Measurements on CuCrO2 (R-3m) find a C11 of 242 GPa (experimental value quoted from Aktas et al.) and a C33 of 470 GPa (experimental value quoted from Aktas et al.). At the r2SCAN level, mcconnellite (CuCrO2) shows an isotropic shear modulus of 59.8 GPa, an orientation-averaged Poisson's ratio of 0.346, a C11 of 238 GPa, a C12 of 84.1 GPa, a C33 of 499 GPa and a C44 of 31.8 GPa.

In the lab, Ca2MgSi2O7 (P-421m) shows a C11 of 175 GPa (295 K, piezoelectric resonance) and a C13 of 66 GPa (295 K, piezoelectric resonance). According to r²SCAN+rVV10, melilite-type Ca2MgSi2O7 has an isotropic shear modulus of 42.7 GPa, a Young's modulus (isotropic average) of 112 GPa, an orientation-averaged Poisson's ratio of 0.313, a C11 of 163 GPa, a C12 of 89.3 GPa and a C13 of 57.4 GPa.

According to LAK, HfB2O5 (space group P2_1/c, #14) has an isotropic shear modulus of 147 GPa, a Young's modulus (isotropic average) of 365 GPa, an orientation-averaged Poisson's ratio of 0.246, a C11 of 422 GPa, a C12 of 144 GPa and a C13 of 109 GPa.

According to r2SCAN, cyanospinel K2Cd(CN)4 has an isotropic shear modulus of 3.19 GPa, a Young's modulus (isotropic average) of 9.00 GPa, an orientation-averaged Poisson's ratio of 0.412, a C11 of 22.1 GPa, a C12 of 14.4 GPa and a C13 of 14.4 GPa.

According to HSEsol, paraelectric SbSI (space group Pnma) has an isotropic shear modulus of 10.5 GPa, a Young's modulus (isotropic average) of 26.2 GPa, an orientation-averaged Poisson's ratio of 0.244, a C11 of 26.3 GPa, a C12 of 8.7 GPa and a C13 of 6.7 GPa.

Experiment gives Sr(NO3)2 (Pa-3) a shear modulus of 11.5 GPa (293 K, Hill average of single-crystal elastic constants), a Young's modulus of 30.9 GPa (293 K, Hill average of single-crystal elastic constants), a Poisson's ratio of 0.347 (293 K, Hill average of single-crystal elastic constants), a C11 of 42.55 GPa (293 K, ultrasonic) and a C12 of 29.21 GPa (cubic, single crystal, 293 K). At the LDA level, Sr(NO3)2 (space group Pa-3, #205) shows an isotropic shear modulus of 17.1 GPa, a Young's modulus (isotropic average) of 45.6 GPa, an orientation-averaged Poisson's ratio of 0.335, a C11 of 59.5 GPa, a C12 of 39.2 GPa and a C13 of 39.2 GPa.

According to rVV10, the bismuth manganese oxide BiMn2O5 (space group Pbam, #55) has an isotropic shear modulus of 69.4 GPa, a Young's modulus (isotropic average) of 180 GPa, an orientation-averaged Poisson's ratio of 0.295, a C11 of 170 GPa, a C12 of 106 GPa and a C13 of 94.3 GPa.

As measured, MnCO3 (R-3c) has a C11 of 224 GPa (Brillouin scattering), a C12 of 93 GPa (Brillouin scattering) and a C13 of 76 GPa (Brillouin scattering). At the r²SCAN+U level, rhodochrosite (MnCO3) (space group R-3c) shows an isotropic shear modulus of 47.2 GPa, a Young's modulus (isotropic average) of 124 GPa, an orientation-averaged Poisson's ratio of 0.313, a C11 of 216 GPa, a C12 of 91.6 GPa and a C13 of 74.2 GPa.